Computed values

Nb (space group Im-3m)
functional: r2SCAN+D3
C$_{33}$: 262 GPa
C$_{44}$: 12.8 GPa
C$_{66}$: 12.8 GPa
observed: C44 = 28.73 GPa (bcc, single crystal, 300 K, adiabatic)

tellurantimony (Sb$_2$Te$_3$)
functional: MS2, Reuss's bound, as under hydrostatic pressure
K$_0$: 2 GPa
observed: bulk modulus = 36.1 GPa (alpha, rhombohedral, powder, equation of state from earlier experiments)

pyrochlore La2Hf2O7 (space group Fd-3m)
functional: revTPSS
E$_f$: -3.57 eV per atom

C15 ScIr2 (space group Fd-3m)
functional: vdW-DF3-opt2
lattice parameter a: 7.360 angstrom
observed: a = 7.347 Å (C15)